Simulation summary

Task: estimate the DFT (PBEsol) result for Mg4Te3S (P-43m).
Answer: conduction-band effective mass 0.21 m_e

Q: What does DFT (r2SCAN) give for monoclinic RuPt2 (No. 12)?
A: The V/N is 15 A^3/atom.

Task: estimate the DFT (r2SCAN) result for monoclinic WV2S2Se4 (No. 8).
Answer: magnetization M 0.2 Bohr magnetons per atom

Task: estimate the BEEF-vdW result for hexagonal Mg2ZrZn6 (No. 191).
Answer: formation energy -0.2 eV/atom

Task: estimate the LAK result for trigonal Hf3SSe4Te (No. 156) (+1% strain applied along the [11-20] axis).
Answer: DOS near E_F (about ±0.2 eV) 0.136 states/eV per atom

Q: What does hybrid DFT (HSE06) give for orthorhombic LuY2N3 (No. 44) (remark: without LO-TO splitting)?
A: The maximum zone-center phonon frequency (no LO-TO splitting) is 560 cm⁻¹.

Experiment gives unstrained BAsO4 (I-4) a volume of 11.26 Å³/atom (diffraction).
Task: estimate the PET-MAD-S 1.6 (machine-learned potential) result for cristobalite-type BAsO4 (+1.2% equibiaxial strain in (110)).
Answer: V/N 12 A^3/atom

Task: estimate the TASK result for monoclinic Zn4Se3Te (No. 8).
Answer: conduction-band effective mass 0.17 m_e

Task: estimate the DFT (r2SCAN) result for rhombohedral Ba2AuP (No. 166).
Answer: V/N 37 A^3/atom

Task: estimate the PET-MAD-S 1.6 (machine-learned potential) result for tetragonal LaVO4 (I41/amd).
Answer: isotropic average of the lattice thermal conductivity tensor at room temperature 6.810 W/m-K, in-plane (⊥ c) lattice thermal conductivity at room temperature 5.503 W/m-K, lattice thermal conductivity parallel to c (300 K) 9.422 W/m-K and average lattice thermal conductivity of the isotopically pure crystal at room temperature 6.815 W/m-K

Q: What does DFT (PBEsol) give for monoclinic CsKAg2O4 (No. 5) (-3% equibiaxial strain in (001))?
A: The E_strained − E_unstrained is 5.435 meV per atom and the mean in-plane normal stress in the tension-positive convention is -1.418 GPa.

Task: estimate the r2SCAN+D3(BJ) result for ZrTi2Se6 (R-3) (+3% biaxial strain in the (0001) plane).
Answer: unit-cell parameter a 6.472 Å, unit-cell edge length c 17.92 Å, calculated density 5.064 g cm⁻³, mean nearest-neighbour (NN) spacing 2.596 Å, d_min(Se–first shell) 2.585 Å and distance from Se to its farthest first-shell neighbor 2.690 Å